First-principles data

BiNbO4 (I-4m2), at 5 GPa
functional: RPBE
volume: 15.9 Å³ per atom
expt.: BiNbO4 (P-1) at ambient pressure: volume 13.55 Å³/atom (diffraction)

MnI2 (P-3m1), at 8 GPa
functional: DFT (LDA)
remark: not the ground state
net moment: 1.65 μB per atom

YSc3AlN5 (R3m)
functional: DFT-PBEsol
density: 4.747 g/cm³
mean distance to the nearest neighbour: 2.219 Å
lattice constant a: 3.173 Å
lattice constant c: 38.61 Å
mean distance from the Al site to its 6 nearest neighbours: 2.145 Å

LaLuO3 (P3m1)
functional: DFT-PBE
energy of formation: -3.36 eV per atom

Mg3Sb2P4 (P-43m), +3.6% biaxial strain in the (001) plane
functional: MACE-MPA-0 (machine-learned potential)
energy relative to the unstrained cell: 11.84 meV/atom
mean in-plane stress, positive in tension: 2.124 GPa

Cu2CdSnO4 (P-3m1), at 16 GPa
functional: DFT (r2SCAN)
calculated band gap: 0.00 eV

AgNi2Sb (R-3m, no. 166), at 4.5 GPa
functional: DFT-PBEsol
volume: 14.2 Å³ per atom

3R-WS2 (R3m)
functional: SevenNet-l3i5+D3(BJ) (machine-learned potential)
shear modulus (Hill average): 32.97 GPa
Young's modulus (Hill average): 84.49 GPa
energy relative to the trigonal prismatic (2H) structure: -3.06 meV/atom
Poisson's ratio (Hill average): 0.281
expt.: WS2 (P63/mmc): Young's modulus 302.4 GPa (monolayer)

Al2SeS (R3m), at 1.5 GPa
functional: PBE+D3(BJ)
lattice constant a: 3.607 Å
lattice constant c: 46.71 Å
density: 3.123 g/cm³
mean distance to the nearest neighbour: 2.369 Å
shortest distance from Se to its first shell of neighbours: 2.414 Å
longest distance from Se to its first shell of neighbours: 2.414 Å

Mg2STe (P3m1)
functional: DFT-PBEsol
volume: 27.5 Å³ per atom

TiGe3Si2N8 (Pm)
functional: DFT (r2SCAN)
energy of formation: -0.73 eV per atom

HgZnS2 (P3m1, no. 156)
functional: MACE-MPA-0+D3(BJ) (machine-learned potential)
energy of formation: -0.50 eV per atom